Computed values

Formula	Symmetry	Case	Method	Calculated band gap [eV]	lab value
CoHgC4N4Se3S	P1	-	DFT (r2SCAN)	1.83	-
V₂Sn	I4/mmm, tetragonal	-2% biaxial strain in the (100) plane	WC	0.00	-
ScSi	Pnma	on the lattice of TiSi	hybrid DFT (HSE06)	0.00	unstrained ScSi (Cmcm): band gap = 0 eV (metallic, no gap)
ordered GaTe₀.₅Se₀.₅	R3m, rhombohedral	+1.5% biaxial strain in the (0001) plane	HSE03	0.88	GaTe0.5Se0.5 (alloy, monoclinic, C2/m): band gap = 1.8 eV (nanostructure, photoluminescence)
ordered Hf₀.₅Zr₀.₅O₂	Pmn2₁, orthorhombic	+3% uniaxial strain along [100]	DD-r2SCANH	5.47	-
Rh₂In₂Sn	P3̄m1, trigonal	-	optB86b-vdW	0.00	-
SiO₂	C222₁, orthorhombic	-	PBEsol0	8.23	SiO2 (phase not stated): band gap = 9.0 eV (300 K)
CdAlBiS	R3m, rhombohedral	on the lattice of CdAlSbS	hybrid DFT (HSE06)	0.30	-
Ta₅Cu	C2/m, monoclinic	-	DFT (r2SCAN)	0.00	-
Li₂CaMgBr₄Cl₂	P1, triclinic	-	hybrid DFT (HSE06)	5.86	-
Ga2SeTe2	Imm2	-	LC-ωPBE	6.56	Ga2SeTe2 (defect zincblende, vacancies without long-range order, F-43m): band gap = 1.27 eV (optical transmission and reflectance)
Lu₂CN₂O₂	P3̄m1, trigonal	-	DFT (r2SCAN)	4.28	-